C10H2N4O8Pb3 (C2/c): theory against experiment

Volume: calculated: r2SCAN+rVV10 12.89 Å³/atom | lab: 13.23 Å³/atom (273 K, diffraction)